crystal  symmetry  functional  formation energy per atom [eV/atom]  lab value
Ni11Mn2O13  P-1  r2SCAN+U  -1.34  -
Al4Sb2Te2Se  Cc  r2SCAN+rVV10  -0.47  -
CaHgMo2O8  I-4  r2SCAN  -2.15  -
CsNb3O6  R-3  r2SCAN+rVV10  -2.63  -
IrAuSn2  P-3m1  r2SCAN+rVV10  -0.23  -
Sr4Al2Sb2Te3  P63/mmc  r2SCAN+rVV10  -1.34  -
AgPb2Nb3O10  Imm2  HSEsol  -2.17  -
Ni3Pd2Au  P-1  r2SCAN  0.01  -
CsAlGeO4  P21  r2SCAN0  -2.51  -
Ca3EuSe2S2  I4/mmm  r2SCAN+rVV10  -2.39  -
ThSiO4  P21/c  r2SCAN  -3.61  formation enthalpy -2111 kJ/mol, or -3.646 eV per atom (by oxide melt solution calorimetry)
PrIrGe  P4/nmm  r2SCAN  -0.86  -